First-principles data

Formula, Symmetry, Case, Theory, Remark, Result, expt.
Hf4SnSe6Te4, #156, -, OFR2, -, electronic DOS in a window of about ±0.4 eV centered on the Fermi energy 0.185 states/eV per atom, -
CsCrSO6, #149, fixed CsMoSO6 cell, r²SCAN, -, maximum site-projected spin moment 1.339 μ_B, -
Heusler GdAg2In, -, -, GGA-PBEsol, -, magnetic moment per atom 1.78 μ_B/atom, -
ZnMoN2, P63mc, -, PET-OMAD-S (machine-learned potential), -, mean atomic volume 10.4 A^3/atom, -
Ti3NbAl12, #229, -, OFR2, doubtful: it includes the strain energy of another functional's geometry, formation energy from the elements -0.37 eV per atom, -
NiCr2TiO6, #146, -, rigid-ion Morse (force field), -, mean atomic volume 10.0 A^3/atom, -
C15H10O2, #2, -, rVV10, -, mean atomic volume 9.3 A^3/atom, "volume = 9.78 Å³/atom (296 K, diffraction)"
Sr3Ni2O5, Cmmm, -, r²SCAN, -, electronic DOS in a window of about ±0.2 eV centered on the Fermi energy 0.403 states/eV per atom; maximum site-projected spin moment 0.044 μ_B, -